First-principles data

1. delta-molybdenum mononitride (space group P6_3mc): optB88-vdW electronic density of states near the Fermi level (within about 0.4 eV) 0.385 states/eV per atom
2. ordered Ta0.25Nb1.75N (space group P3m1), O-on-N substitution (O_N) (site 2 of 4), 1 of 16 replaced: HSE06 substitution energy -0.04 eV
3. VSnSe4, sheet: mBEEF vacuum work function 6.06 eV
4. Li2Ag2TiS4 (space group I-42m), Sb-on-Ti substitution (Sb_Ti), 1 of 4 replaced: RS-DDH calculated HOMO-LUMO energy gap ΔE_HL 1.283 eV, M_tot per cell 1 μ_B, maximum local spin moment 0.151 μ_B
5. Co2Pt6Ni (space group Fmmm), neutral Ni on the Co site (Ni_Co), supercell size: 27 atoms, reference: pure elements: r²SCAN formation energy E_f 0.11 eV
6. Nb2IrPd, (110)-oriented film, thickness of about 8 Å, with substitution of the outermost Nb by V: vdW-DF2 calculated bandgap energy 0.00 eV
7. MgTi2O4 (space group Cmcm): PBEsol bulk modulus K 205 GPa
8. ordered In0.4Al0.6P (space group C2), (100) slab, film 17.8 angstroms in thickness: HSE06 calculated bandgap energy 1.80 eV
9. YbCu2 (space group P63/mmc), Au substituting for Cu (site 2 of 2), 4.17% Au: BEEF-vdW (remark: doubtful: the average over energy may be far from the value at the Fermi level itself, and can even change the other way) electronic density of states near the Fermi level (within about 0.4 eV) 0.474 states/eV per atom
10. In6NP3As2 (space group Cm): PET-MAD-S 1.6 (machine-learned potential) bulk modulus K 68 GPa
11. VNi3Se4 (space group P-43m), Cr substituting for V, 1 in 4: r²SCAN (remark: doubtful: the cells may be in different spin or electronic states, so their differences needn't come from the stated change) relative change in volume per atom 0.577 %
12. ZnP2 (space group Pna21): r²SCAN calculated max. energy gap near E_F 1.653 eV, calculated HOMO-LUMO energy gap ΔE_HL 1.653 eV; vs experiment: ZnP2 (P41212): band gap = 2.18 eV (single crystal, 293 K)